First-principles data

## HfGeO4 (space group Pmmm)
MACE-MPA-0 (machine-learned potential) results
lowest optical-branch frequency at the BZ center (negative for an imaginary mode): 61.20 cm^-1

## CaH4ZnO4, two-dimensional crystal, both in-plane lattice constants changed by +0.5%
rev-vdW-DF2 results
electron affinity: 1.0 eV

## Ca2ScTaO6 (space group I4/m)
MACE-MPA-0 (machine-learned potential) results
average volume per atom: 13 A^3/atom

## ordered V3Ge0.5Si0.5 (space group Pm-3), ε_[001] = +0.5%, uniaxial
PET-OMat-S (machine-learned potential) results
ΔE vs. the undeformed cell: 0.105 meV per atom
uniaxial tensile stress (negative in compression): 0.611 GPa

## scheelite LuVO4
DFT-PBEsol results
conduction-band effective mass: 2.07 mₑ

## fluorite-type SrCl2, ε_biax = -1% in the (001) plane
HSE06+D3(BJ)-ATM results
calculated minimum vertical band gap: 6.762 eV
experiment: unstrained SrCl2 (Fm-3m): band gap 7.5 eV

## SnO2 (space group P6_222)
DFT (r2SCAN) results
calculated energy gap: 2.6 eV
experiment: SnO2 (P42/mnm): band gap 3.47 eV (298 K)

## ordered CuMnAs0.5Sb0.5 (space group P4mm)
DFT-PBE results
remark: not the ground state
ΔHf: 0.0 eV per atom

## KF (space group Fm-3m)
DFT-PBE results
Poisson's ratio (Voigt–Reuss–Hill average): 0.256
longitudinal sound speed in the polycrystalline material: 4.634 km s⁻¹
shear sound speed (polycrystalline): 2.655 km s⁻¹
elastic Debye temperature θD: 324.0 K
experiment: Poisson's ratio 0.275 (rock salt, 295 K, Hill average of single-crystal constants, ultrasonic pulse), longitudinal speed of sound 4.64 km/s (298 K), transverse speed of sound 2.548 km/s (NaCl structure, polycrystal, derived from elastic constants and density, VRH average), Debye temperature 336 K (measured at about half the Debye temperature)

## InScN2 (space group P3m1), P3m1 order with 50% unlike pairs
DFT (r2SCAN) results
E − E(P3m1 order, 25% unlike pairs): 14.69 meV per atom

## Hf5C2N3 (space group C2/m), ε_biax = -1.5% in the (001) plane
DFT-PBE results
D(E) averaged from about 0.2 eV below to about 0.2 eV above EF: 0.226 states/eV per atom
half-trace of the in-plane stress tensor (compression negative): -9.197 GPa

## SnSrTiZrO6 (space group F-43m)
SevenNet-l3i5 (machine-learned potential) results
average volume per atom: 13 A^3/atom

## ordered Ga0.25Sc0.75N (space group Pmm2)
DFT-PBE results
remark: doubtful
orientationally averaged electronic relative permittivity εr,∞: 7.579
directionally averaged long-wavelength refractive index: 2.753

## TiO2 (space group P4_2/nmc), constrained to the HfO2 lattice
PBE0 results
calculated minimum vertical band gap: 4.308 eV
experiment: unstrained TiO2 (anatase, I41/amd): smallest direct gap 3.5 eV

## rocksalt CrN (space group Fm-3m)
DFT-PBE results
remark: not the ground state
cell parameter a: 4.150 angstrom
theoretical density: 6.133 g/cm³
mean nearest-neighbour (NN) spacing: 2.075 angstrom
experiment: a = 4.15 Å (cubic rock salt, 300 K), density 6.12 g/cm³ (fcc)

## Ag8S (space group F-43m)
DFT (LDA) results
ΔHf: 0.4 eV per atom

## HfS2 (space group Pa-3)
vdW-DF2 results
calculated minimum vertical band gap: 0.656 eV

## AlGa3P4 (space group P-43m), -1.5% biaxial strain in the (001) plane
DFT-PBEsol results
theoretical density: 3.764 g/cm³
mean nearest-neighbour (NN) spacing: 2.345 angstrom
minimum distance from P to its nearest neighbors: 2.344 angstrom
maximum first-shell bond length around phosphorus: 2.348 angstrom
lattice strain perpendicular to the (001) planes: 1.372 %

## Mg2PbSbBr3 (space group P4/mmm)
DFT-PBE results
remark: without LO-TO splitting
highest Γ-point phonon frequency: 226 cm^-1

## Ga6AlAs6Sb (space group Cm)
HSE06@PBE results
calculated minimum vertical band gap: 1.001 eV

## ordered Hf0.25Ti0.75O2 (space group P2/m), ε_biax = +2.4% in the (001) plane
DFT-PBE results
average volume per atom: 11 A^3/atom

## Ti3VB4 (space group Pm)
DFT-PBE results
cell parameter a: 4.509 angstrom
lattice parameter b: 3.022 angstrom
c lattice constant: 6.011 angstrom
theoretical density: 4.821 g/cm³
mean nearest-neighbour (NN) spacing: 2.056 angstrom
conventional-cell β: 90.74 °

## MoRu (space group P-6m2)
DFT (r2SCAN) results
lowest optical-branch frequency at the BZ center (negative for an imaginary mode): 131.5 cm^-1

## B2 RhAl (space group Pm-3m)
DFT-PBEsol results
second-order elastic constant C44: 115.8 GPa
Poisson's ratio (Voigt–Reuss–Hill average): 0.301
longitudinal sound speed in the polycrystalline material: 6.432 km s⁻¹
shear sound speed (polycrystalline): 3.434 km s⁻¹
elastic Debye temperature θD: 482.5 K

## rocksalt ZrN, ε_[001] = -0.8%, uniaxial
DFT-PBE results
D(E) averaged from about 0.2 eV below to about 0.2 eV above EF: 0.333 states/eV per atom
average electron speed at the Fermi level: 10.13 10⁵ m/s
ΔE vs. the undeformed cell: 1.277 meV per atom
uniaxial tensile stress (negative in compression): -4.083 GPa

## SrTiO3 (space group P4mm)
RPBE+U results
calculated energy gap: 2.3 eV
experiment: SrTiO3 (Pm-3m): band gap 3.2 eV (bulk)

## AgNbO3 (space group Pm-3m)
BLYP results
remark: doubtful: the differences between the cells may be largely numerical noise or rounding
conduction-band effective mass: 0.39 mₑ

## ordered W0.5Mo0.5Si2 (space group P4/mmm), +2% uniaxial deformation along [110], cell otherwise fixed
DFT-PBEsol results
D(E) averaged from about 0.2 eV below to about 0.2 eV above EF: 0.086 states/eV per atom
ΔE vs. the undeformed cell: 7.573 meV per atom
uniaxial tensile stress (negative in compression): 8.961 GPa

## In3Ga3WO12 (space group R3), ε_biax = +1% in the (0001) plane
r2SCAN+rVV10 results
ΔE vs. the undeformed cell: 1.173 meV per atom
half-trace of the in-plane stress tensor (compression negative): 2.028 GPa

## SrPbGeO4 (space group P2_12_12_1), ε_biax = +2.25% in the (010) plane
HSE06@PBE results
calculated energy gap: 4.8 eV

## ordered Sn0.5Ge0.5Se (space group Pmc2_1), ε_[100] = -1%, uniaxial
rev-vdW-DF2 results
remark: doubtful: the k-points may have missed a band edge, or a crossing of bands
conduction-band effective mass: 0.24 mₑ

## HfSnW2N4O4 (space group Cm)
DFT-PBE results
ΔHf: -1.3 eV per atom